Calculated properties

Formula  measured  Theory  Atomic volume [Å3/atom]
L12 ThRh₃  volume = 17.82 Å³/atom (diffraction)  rev-vdW-DF2  17.3